Computed values

When TiCrC2 (P63/mmc) is calculated with r2SCAN (remark: the magnetic order is undecided), the largest atomic moment is 0.32 μB, the size of the spin polarisation at Fermi level is 0.0 % and the lead of parallel spins over the best other order is 0.0 meV per magnetic atom.
When LaMnH9 (P-6m2) is calculated with PBEsol, the largest atomic moment is 0.44 μB, the magnetisation is 0.13 T, the size of the spin polarisation at Fermi level is 34 % and the lead of parallel spins over the best other order is 35 meV per magnetic atom.
When Sr2TaTcO6 (Fm-3m) is calculated with PBEsol, the largest atomic moment is 1.11 μB, the magnetisation is 0.19 T, the size of the spin polarisation at Fermi level is 97 % and the lead of parallel spins over the best other order is 41 meV per magnetic atom.
We ran r2SCAN on BaOsO3 (Pm-3m) and found that its largest atomic moment is 0.85 μB, its magnetisation is 0.00 T, its size of the spin polarisation at Fermi level is 0.0 % and its lead of parallel spins over the best other order is -5 meV per magnetic atom.
When TlCrO3 (Pnma) is calculated with r2SCAN, the largest atomic moment is 2.37 μB, the magnetisation is 0.00 T and the lead of parallel spins over the best other order is -30 meV per magnetic atom. As measured, TlCrO3 (Pnma) has an ordered moment of 2.46 μB (for Cr, 1.5 K, neutron powder diffraction).
When Cs2WCl6 (I4/mmm) is calculated with r2SCAN+rVV10, the largest atomic moment is 1.17 μB and the magnetisation is 0.00 T.
When Mo2MnRh3 (P4/mmm) is calculated with r2SCAN, the largest atomic moment is 3.89 μB, the magnetisation is 0.00 T, the size of the spin polarisation at Fermi level is 0.0 % and the lead of parallel spins over the best other order is -210 meV per magnetic atom.
We ran r2SCAN+rVV10 on MnSbSe2I (C2/m) and found that its largest atomic moment is 4.43 μB, its magnetisation is 0.00 T and its lead of parallel spins over the best other order is -23 meV per magnetic atom.
We ran PBE on La2BI2 (P-3m1) and found that its largest atomic moment is 0.50 μB, its magnetisation is 0.06 T, its size of the spin polarisation at Fermi level is 97 % and its lead of parallel spins over the best other order is 0.0 meV per magnetic atom.
When Li6NS (P-3m1) is calculated with r2SCAN (remark: the magnetic order is undecided), the largest atomic moment is 0.21 μB, the magnetisation is 0.03 T, the size of the spin polarisation at Fermi level is 47 % and the lead of parallel spins over the best other order is 0.0 meV per magnetic atom.
When PaTe (Pm-3m) is calculated with r2SCAN+rVV10 (remark: the magnetic order is undecided), the largest atomic moment is 1.26 μB, the magnetisation is 0.34 T, the size of the spin polarisation at Fermi level is 8 % and the lead of parallel spins over the best other order is 2 meV per magnetic atom.
When Mn3SeS2 (I4/mmm) is calculated with HSE06+D3, the largest atomic moment is 4.37 μB, the magnetisation is 0.00 T and the lead of parallel spins over the best other order is -91 meV per magnetic atom.
We ran r2SCAN on Tb2FeN3 (Immm) (remark: 4f moments left out) and found that its largest atomic moment is 2.23 μB, its magnetisation is 0.00 T and its lead of parallel spins over the best other order is -192 meV per magnetic atom.
We ran r2SCAN on NaHfFeH6 (F-43m) and found that its largest atomic moment is 0.58 μB, its magnetisation is 0.00 T, its size of the spin polarisation at Fermi level is 0.0 % and its lead of parallel spins over the best other order is -6.1 meV per magnetic atom.
We ran r2SCAN on MnCuAl2 (P4/mmm) and found that its largest atomic moment is 3.05 μB, its magnetisation is 0.00 T, its size of the spin polarisation at Fermi level is 0.0 % and its lead of parallel spins over the best other order is -22 meV per magnetic atom.
We ran r2SCAN on Li2YbTl (Fm-3m) (remark: the magnetic order is undecided) and found that its largest atomic moment is 0.17 μB, its magnetisation is 0.03 T, its size of the spin polarisation at Fermi level is 59 % and its lead of parallel spins over the best other order is 1.1 meV per magnetic atom.
We ran r2SCAN on FeIr8 (I4/mmm) and found that its largest atomic moment is 3.03 μB, its magnetisation is 0.00 T, its size of the spin polarisation at Fermi level is 0.0 % and its lead of parallel spins over the best other order is -114 meV per magnetic atom.
When ZrTiGe (I4/mmm) is calculated with r2SCAN, the largest atomic moment is 0.76 μB, the magnetisation is 0.00 T, the size of the spin polarisation at Fermi level is 0.0 % and the lead of parallel spins over the best other order is -9 meV per magnetic atom.
When antiperovskite Mn3PtN (Pm-3m) is calculated with r2SCAN, the largest atomic moment is 3.39 μB, the magnetisation is 0.00 T, the size of the spin polarisation at Fermi level is 0.0 % and the lead of parallel spins over the best other order is -109 meV per magnetic atom.
When MgTiH4 (P4/mmm) is calculated with r2SCAN, the largest atomic moment is 0.82 μB, the magnetisation is 0.00 T, the size of the spin polarisation at Fermi level is 0.0 % and the lead of parallel spins over the best other order is -111 meV per magnetic atom.
We ran r2SCAN on D03 Fe3Al and found that its largest atomic moment is 2.64 μB, its magnetisation is 1.79 T, its size of the spin polarisation at Fermi level is 71 % and its lead of parallel spins over the best other order is 121 meV per magnetic atom. Measurements on it find an ordered moment of 1.46 μB (D03, for Fe, Fe1 site) and a saturation magnetisation of 1.1 T (293 K).
We ran r2SCAN on ScTiAl2 (I4/mmm) and found that its largest atomic moment is 1.14 μB, its magnetisation is 0.28 T, its size of the spin polarisation at Fermi level is 33 % and its lead of parallel spins over the best other order is 24.5 meV per magnetic atom.
When YbCoH3 (Pm-3m) is calculated with r2SCAN, the largest atomic moment is 1.37 μB, the magnetisation is 0.00 T and the lead of parallel spins over the best other order is -321 meV per magnetic atom.
We ran r2SCAN on RaNbO3 (Pm-3m) (remark: the magnetic order is undecided) and found that its largest atomic moment is 0.07 μB, its magnetisation is 0.02 T, its size of the spin polarisation at Fermi level is 3 % and its lead of parallel spins over the best other order is 1 meV per magnetic atom.